Calculations on CaLa3Ti4O12 in Pm with r²SCAN yield a cell length a of 5.521 angstrom, a unit-cell parameter b of 7.845 angstrom and a c lattice constant of 5.554 angstrom.

With r²SCAN, we obtain for P substituting for Bi in Mg2InBi in P4/mmm (1 in 8) a cell length a of 4.845 angstrom, a c lattice constant of 4.158 angstrom, a ⟨d⟩ from the doped site to its 12 NNs of 3.114 angstrom and a change in average atomic volume of -2.052 %.

With r²SCAN, we obtain for BaCaCdSb2 in Cmc21 a cell length a of 4.752 angstrom, a unit-cell parameter b of 18.84 angstrom and a c lattice constant of 7.479 angstrom.

Calculations on the Li_Pd defect in Ag2 Ba1 Ga4 Pd1 in R-3m, no. 166 (1/4 substitution) with r²SCAN yield a cell length a of 4.414 angstrom, a c lattice constant of 29.72 angstrom, a ⟨d⟩ from the doped site to its 8 NNs of 2.870 angstrom and a change in average atomic volume of 0.890 %.

With PBEsol, we obtain for the Co_Ni defect (next to 4 Mn, 4 Ni and 4 Pt) in Fe1 Mn2 Ni6 Pt3 in P4/mmm, no. 123 (1/24 substitution) a cell length a of 3.693 angstrom, a c lattice constant of 10.66 angstrom, a ⟨d⟩ from the doped site to its 12 NNs of 2.581 angstrom and a change in average atomic volume of -0.027 %.

Calculations on As substituting for N (next to 2 Mg and 4 Zr) in MgZr3N4 in I4/mmm (1 in 20) with r²SCAN yield a cell length a of 4.569 angstrom, a c lattice constant of 9.267 angstrom, a ⟨d⟩ from the doped site to its 6 NNs of 2.485 angstrom and a change in average atomic volume of 3.598 %.

With r²SCAN, we obtain for the Sc_Zr defect in Fe1 Mn1 P2 Zr1 in I-4m2, no. 119 (1/5 substitution) a cell length a of 3.780 angstrom, a c lattice constant of 9.010 angstrom, a ⟨d⟩ from the doped site to its 16 NNs of 2.929 angstrom and a change in average atomic volume of 0.055 %.

With r²SCAN, we obtain for the In_Ga defect (site 2 of 3) in Ag1 Ga4 Ge3 Sr2 in C222, no. 21 (1/12 substitution) a cell length a of 6.506 angstrom, a unit-cell parameter b of 6.588 angstrom, a c lattice constant of 10.31 angstrom, a ⟨d⟩ from the doped site to its 4 NNs of 2.761 angstrom and a change in average atomic volume of 1.598 %.

With r²SCAN, we obtain for the Pb_Y defect (6-fold site) in X2-yttrium orthosilicate in C2/c, no. 15 (1/8 substitution) a cell length a of 14.46 angstrom, a unit-cell parameter b of 6.789 angstrom, a c lattice constant of 10.45 angstrom, a ⟨d⟩ from the doped site to its 6 NNs of 2.354 angstrom and a change in average atomic volume of 1.193 %.

Calculations on the Te_Se defect in wurtzite magnesium selenide (1/18 substitution) with r²SCAN yield a cell length a of 4.235 angstrom, a c lattice constant of 6.840 angstrom, a ⟨d⟩ from the doped site to its 4 NNs of 2.745 angstrom and a change in average atomic volume of 1.437 %.

Calculations on D03 Fe3Ge with r²SCAN yield a cell length a of 5.751 angstrom, a ρ of 8.388 g/cm³, an average nearest-neighbor distance of 2.490 angstrom and a minimum nearest-neighbour distance of 2.490 angstrom. As measured, Fe3Ge (Fm-3m) has a = 5.77 Å (nanostructure, HAADF-STEM).

With PBEsol, we obtain for In1 Np2 Pt2 in P4/mbm, no. 127 (remark: not the ground state) a cell length a of 7.630 angstrom, a c lattice constant of 3.653 angstrom, a ρ of 15.29 g/cm³, an average nearest-neighbor distance of 2.845 angstrom and a minimum nearest-neighbour distance of 2.812 angstrom.

Calculations on the Sb_Zr defect (next to 6 S) in S7 Se3 Sn3 Zr2 in P1, no. 1 (1/4 substitution) with r2SCAN+D3(BJ) yield a cell length a of 3.726 angstrom, a unit-cell parameter b of 8.811 angstrom, a c lattice constant of 11.56 angstrom, a ⟨d⟩ from the doped site to its 6 NNs of 2.596 angstrom and a change in average atomic volume of 0.449 %.

With PBEsol, we obtain for the Gd_Hf defect in hafnium disilicide (HfSi2) in C2/c, no. 15 (1/10 substitution) a cell length a of 3.675 angstrom, a unit-cell parameter b of 14.52 angstrom, a c lattice constant of 3.639 angstrom, a ⟨d⟩ from the doped site to its 10 NNs of 2.827 angstrom and a change in average atomic volume of 1.943 %.

With r²SCAN, we obtain for In3AlN4 in Pc a cell length a of 5.550 angstrom, a unit-cell parameter b of 6.885 angstrom and a c lattice constant of 5.912 angstrom.

With PBEsol, we obtain for a (10-10)-cut slab of Au1 Cu1 Pd2 Sn4 (slab thickness of about 11 Å) a cell length a of 4.121 angstrom, a unit-cell parameter b of 10.85 angstrom, an average nearest-neighbor distance of 2.661 angstrom and a height difference Δz between the highest and lowest atoms of 9.335 angstrom.